Calculated properties

[HSE06+D3] Tl3TaTe2Se2 in #42: formation energy from the elements = -0.43 eV/atom
[r2SCAN+rVV10] TlLuS2 in #160: net spin moment = 0.00 μB per atom
[r2SCAN, against HSE06's band edges] SrCu2Se2 in #62, H_i center: donor level below the CBM = 1.11 eV, defect acceptor level above the valence band edge = 0.84 eV, depth of the defect's deepest level from the nearer band edge = 0.68 eV
[PBE] La5Sn3 in I4/mcm: volume = 32.7 Å3/atom
[r2SCAN+rVV10] LiTlZn2S4 in #82: net spin moment = 0.00 μB per atom
[r2SCAN] YOF in P-3m1: net spin moment = 0.00 μB per atom
[PBEsol] HfO2: monoclinic HfO2 with 2 Al added, and 2 Hf and 1 O removed, structure f18804: E − E_start = -0.66 eV
[r2SCAN] Na3VO4 in Pmn21: energy gain on self-trapping of an excess electron = 0.93 eV, self-trapped electron level depth = 1.98 eV, E_CBM − E_level for an electron self-trapped on vanadium = 1.98 eV
[HSE06+D3] LuOAt in C2/m: net spin moment = 0.00 μB per atom
[r2SCAN+rVV10] CeSbH in #194: volume = 20.1 Å3/atom
[HSE06] half-Heusler HfCoSb in F-43m: calculated energy gap = 1.50 eV
[r2SCAN+rVV10] Cu2As4S3Cl2 in #11: net spin moment = 0.00 μB per atom
[r2SCAN+rVV10] TiSi2N4 in #194, spin polarisation off: formation energy from the elements = -1.31 eV/atom
[r2SCAN] CeNi2Ge2 in #129, spin polarisation off: volumetric mass density = 8.27 g cm⁻³, cohesive energy = 4.90 eV/atom, density of states at the Fermi level = 0.757 per eV per atom
[r2SCAN] Rh2In2Sn in #156: volumetric mass density = 9.60 g cm⁻³, energy relative to competing phases = 7 meV atom⁻¹, cohesive energy = 4.24 eV/atom, density of states at the Fermi level = 0.41 per eV per atom
[PBE] KHf2Se4 in #10: net spin moment = 0.00 μB per atom
[r2SCAN+rVV10] LiCu2I3 in Cmc21: volumetric mass density = 5.02 g cm⁻³, energy relative to competing phases = 33 meV atom⁻¹, cohesive energy = 2.93 eV/atom
[r2SCAN+rVV10] ThRu(100) slab in #221: γ_surf = 1.31 J/m²
[r2SCAN] UAu2Pb in #194: volumetric mass density = 14.57 g cm⁻³, energy relative to competing phases = 34 meV atom⁻¹, cohesive energy = 4.11 eV/atom, density of states at the Fermi level = 0.64 per eV per atom
[HSE06] LaAu3O6 in #12: calculated direct band gap = 2.72 eV
[r2SCAN] Sc6TeO12 in #148: volume = 11.4 Å3/atom
[r2SCAN] SrTa4W3As2(001) slab in #123: WF = 2.71 eV
[PET-MAD, by classical dynamics] Na2ZrF6 in P-1, element: F, temperature: 800, vacancies: 0 (remark: an upper limit, from simulated cells that differ widely): log₁₀ of the fluorine tracer diffusion coefficient D* (or its upper limit) in the pristine crystal at 800 K, from MD with a universal interatomic potential = -6.09 cm²/s, universal-MLIP MD log₁₀(σ) for F ion conduction in the defect-free lattice at T = 800 K (value or upper bound) = -1.05 S/cm
[r2SCAN] K2AsF5 in #63: formation energy from the elements = -2.69 eV/atom
[r2SCAN+rVV10] LaRh2Si2(112) slab in #139: γ_surf = 1.82 J/m²
[r2SCAN] LaCuC(201) slab in #12: γ_surf = 0.90 J/m²
[r2SCAN] KRhGe in #62: volumetric mass density = 4.11 g cm⁻³, energy relative to competing phases = 271 meV atom⁻¹, cohesive energy = 3.60 eV/atom, density of states at the Fermi level = 0.39 per eV per atom
[r2SCAN+rVV10] IrSn2 in Fm-3m: net spin moment = 0.00 μB per atom
[r2SCAN] SrZrF6 in #166: formation energy from the elements = -4.07 eV/atom
[HSE06] PbI2 in #194: calculated energy gap = 2.64 eV [experiment: PbI2 (P-3m1): band gap 2.55 eV (a direct gap, at about 4 K, from the exciton series)]
[the DFT code (rVV10)] SiGeO4 with the CAN topology and 9 –CF2– linkages: relative static permittivity εr(0) = 4.03, −ΔE_ads(H2O) = 37.5 kJ mol⁻¹, density (calc.) = 2.49 g cm⁻³
[PET-MAD (on structures that it relaxed, not DFT)] LiCaRu4As4(001) slab in #99: dissociative adsorption barrier of gas-phase N2 (MLIP, on MLIP-relaxed structures) = 2.24 eV, ΔE‡(N2* dissociation, MLIP//MLIP) = 2.88 eV